DyCo2Ge2 (I4/mmm): calculated and measured properties

Lattice constant c
- calculated, GGA-PBEsol: 9.983 Å
- expt.: 10.08 Å (powder X-ray diffraction)

Lattice constant a
- calculated, GGA-PBEsol: 3.909 Å
- expt.: 3.97 Å (powder X-ray diffraction)